formula, space group, experiment, method, remark, top zone-centre optical mode [cm⁻¹]
Na3Ti2Si2O8(PO4), "Cc, No. 9", -, r²SCAN, without LO-TO splitting, 1143
CsPdPSe4, "I4/mcm, No. 140", -, r2SCAN+rVV10, without LO-TO splitting, 466
LiRaBr3, "Pm-3m, No. 221", -, r2SCAN+rVV10, without LO-TO splitting, 276
RbBF4, "F-43m, No. 216", -, r2SCAN+rVV10, without LO-TO splitting, 1069
CsLiWO4, I-4, -, r²SCAN, without LO-TO splitting, 974
Li2ZnSe2, P2/m, -, r2SCAN+rVV10, without LO-TO splitting, 393
Cs3AgO, "R-3, No. 148", -, r²SCAN, without LO-TO splitting, 275
Ba2IrNbO6, "P4/mmm, No. 123", -, r²SCAN, without LO-TO splitting, 773
BaTiF6, "R-3m, No. 166", -, r²SCAN, without LO-TO splitting, 618
LiBe3AlS5, P21, -, r²SCAN, without LO-TO splitting, 608
FePTe, P21/c, -, r²SCAN, without LO-TO splitting, 424
SrMg2As2, "I4/mmm, No. 139", -, r²SCAN, without LO-TO splitting, 322
TlHgTaF6, "F-43m, No. 216", -, r²SCAN, without LO-TO splitting, 685
cubic Mg2Ge, -, -, r2SCAN+rVV10, without LO-TO splitting, 265
NbP5O15, "C2, No. 5", -, r²SCAN, without LO-TO splitting, 1377
NbP3O10, "P21/c, No. 14", -, r²SCAN, without LO-TO splitting, 1356
P2Se2S, "C2, No. 5", -, r2SCAN+rVV10, without LO-TO splitting, 483
Ba2LaTaO6, "C2/m, No. 12", -, HSE06, without LO-TO splitting, 793
NaBiSe2, "I41/amd, No. 141", -, r2SCAN+rVV10, without LO-TO splitting, 192
α-TaO(PO4), -, -, r²SCAN, without LO-TO splitting, 1181
osarsite (OsAsS), -, -, r²SCAN, without LO-TO splitting, 472
Mg3P2, R-3c, -, r2SCAN+rVV10, without LO-TO splitting, 359
Cs2MgHfO4, "I-4, No. 82", -, r²SCAN, without LO-TO splitting, 796
LiSbPoO6, "P312, No. 149", -, r²SCAN, without LO-TO splitting, 634
BiPSeS3, "P-1, No. 2", -, r2SCAN+D4, without LO-TO splitting, 539
BaYCuS3, "Cmcm, No. 63", -, r²SCAN, without LO-TO splitting, 318
NaSrAs, "Pnma, No. 62", -, r2SCAN+rVV10, without LO-TO splitting, 207
PbLa2S4, I-42d, -, r²SCAN, without LO-TO splitting, 278
NaSbSe2, "Fd-3m, No. 227", -, r²SCAN, without LO-TO splitting, 186
KSCN, "Pbcm, No. 57", -, r²SCAN, without LO-TO splitting, 2084
Lu2O2Te, I4/mmm, -, r²SCAN, without LO-TO splitting, 548
HoNbO4, C2/c, "highest zone-centre phonon 814 cm⁻¹ (fergusonite, monoclinic, powder, Raman)", r²SCAN, without LO-TO splitting, 813